formula & symmetry & system & functional & remark & result & expt. \\
\hline
C$_{2}$H$_{4}$O$_{2}$SSe & Pc & - & r²SCAN+rVV10 & - & hole eff. mass (directional harmonic avg.) 1.688 m₀ & - \\
Al$_{4}$As$_{4}$PSb & Imm2 & external pressure of 8 GPa & PBEsol & - & average DOS within approximately ±0.2 eV of the Fermi level 0.308 states/eV per atom & - \\
C$_{12}$H$_{32}$N$_{2}$Se$_{9}$ & C2 & - & r²SCAN+D3(BJ) & without LO-TO splitting & highest optical phonon frequency at Γ 3360 cm^-1 & - \\
C$_{6}$FeN$_{6}$Pb$_{2}$ & P$\bar{3}$ & - & r2SCAN & doubtful & hole eff. mass (directional harmonic avg.) 1.879 m₀ & - \\
aluminum diboride (AlB$_{2}$) & P6/mmm & +1% [11$\bar{2}$0] uniaxial strain & HSE06 & - & volume per atom 8.5 Å^3/atom & - \\
CuK$_{2}$ & P6/mmm & - & PET-OMAD-S (machine-learned potential) & - & C$_{44}$ 9.38 GPa; Poisson's ratio (Voigt–Reuss–Hill average) 0.353 & - \\
silicon ditelluride (SiTe$_{2}$) & Pa$\bar{3}$ & +1.6% axial strain along [111] at fixed cross-section & HISS & - & theoretical E$_{g}$ 0.00 eV & - \\
HSbTe$_{2}$ & C2/m & - & SCAN+rVV10 & - & formation energy 0.07 eV per atom & - \\
Cd$_{2}$HgSSe$_{2}$ & Cm & - & r2SCAN & - & K$_{0}$ 54 GPa & - \\
Fe$_{3}$Ni$_{7}$PdPt & Fmmm & Fmmm atomic arrangement with 100% mixed pairs & PET-OMat-S (machine-learned potential) & - & formation energy -0.10 eV per atom & - \\
tetragonal silver gallium sulfide & - & +1.2% (100) biaxial strain & PET-MAD-S 1.6+D3(BJ) (machine-learned potential) & - & energy relative to the unstrained structure 1.118 meV per atom; ⟨σ$_{∥}$⟩ (tension positive) 0.672 GPa & - \\
CoLa$_{5}$Sn & P4/mmm & - & HSE06 & doubtful: it includes the strain energy of another functional's geometry & formation energy -0.21 eV per atom & - \\
KN3 & R-3m & - & PBEsol & - & K$_{0}$ 18 GPa & KN3 (I4/mcm): bulk modulus 18.6 GPa (powder, X-ray equation of state) \\
KLaO$_{6}$Sn$_{2}$ & P4/mmm & - & HSEsol & - & theoretical E$_{g}$ 3.04 eV & - \\
neptunium monotelluride (NpTe) & Fm$\bar{3}$m & - & PBEsol+SOC & - & net spin moment 1.90 Bohr magnetons per atom & - \\
BaLaO$_{6}$Ti$_{2}$ & P4/mmm & external pressure of 5 GPa & r2SCAN & - & unit-cell edge length a 3.940 angstrom; c-axis length 7.844 angstrom; ρ$_{calc}$ 6.381 g cm⁻³; average nearest-neighbor distance 2.117 angstrom; minimum first-shell distance around Ti 1.942 angstrom; first-shell Ti bond distance (max.) 1.980 angstrom & - \\
PtAuAs2 & P-3m1 & - & WC & - & average DOS within approximately ±0.2 eV of the Fermi level 0.460 states/eV per atom; Fermi velocity averaged over the Fermi surface 5.904 10⁵ m/s & - \\
In7As3Sb4 & R3 & - & PBEsol+D3(BJ) & doubtful: it includes the strain energy of another functional's geometry & formation energy -0.06 eV per atom & - \\
GePdTi & Pnma & -1.5% (100) biaxial strain & PBEsol & - & 589 nm reflectivity 54.81 %; RI at 589 nm 3.348; extinction coefficient κ (λ = 589 nm) 3.275; RI at 193 nm 1.627; extinction coefficient κ (λ = 193 nm) 2.046 & - \\
Hg$_{6}$PbSe$_{6}$SnTe$_{2}$ & Pm & - & TASK & - & average DOS within approximately ±0.4 eV of the Fermi level 0.203 states/eV per atom & - \\
AuFePd$_{4}$ & Pmmm & ↑↑↓↓ spin order & HSE06 & - & maximum local spin moment 3.758 μB; energy difference E − E(ferromagnetic start) 83.69 meV per Fe atom & - \\
La$_{2}$SbSe & Fd$\bar{3}$m & +2.4% (001) biaxial strain & LDA (VWN) & - & average DOS within approximately ±0.4 eV of the Fermi level 0.547 states/eV per atom & - \\
Sn3Se4Te2 & P3m1 & - & optB88-vdW & - & average DOS within approximately ±0.2 eV of the Fermi level 0.492 states/eV per atom & - \\
carbon diselenide (CSe$_{2}$) & P4$_{2}$/mnm & external pressure of 1.5 GPa & HSE06 & - & theoretical E$_{g}$ 2.32 eV & - \\
NbTi$_{5}$ & Amm2 & -3% axial strain along [001] at fixed cross-section & PBEsol & - & average DOS within approximately ±0.2 eV of the Fermi level 1.422 states/eV per atom; energy relative to the unstrained structure 9.639 meV per atom; tension-positive uniaxial stress -5.297 GPa & - \\
B$_{4}$CoFe$_{2}$Ni & Amm2 & - & PBEsol & - & volume per atom 7.7 Å^3/atom & - \\
C8H6Te2 & P21/c & - & HSE06+D3(BJ) & - & K$_{0}$ 11 GPa & - \\
O$_{8}$Ta$_{2}$TiV & Cmmm & - & HSE06 & doubtful & theoretical E$_{g}$ 0.79 eV & - \\
Bi$_{2}$ClITe$_{2}$ & P3m1 & - & DD-RSH-CAM & - & theoretical E$_{g}$ 1.48 eV & - \\
GaPdMn2N & P4/mmm & on the lattice of FePdMn2N & HSE06 & - & average DOS within approximately ±0.2 eV of the Fermi level 0.261 states/eV per atom; spin polarization near the Fermi level -36.96 %; maximum local spin moment 3.574 μB & - \\
HfK$_{2}$O$_{6}$Po & Fm$\bar{3}$m & - & HSE06 & - & volume per atom 13.6 Å^3/atom & - \\
CsRbH2Cl4 & I422 & at 1.5 GPa & HSE06 & - & effective mass of electrons 0.42 m₀ & - \\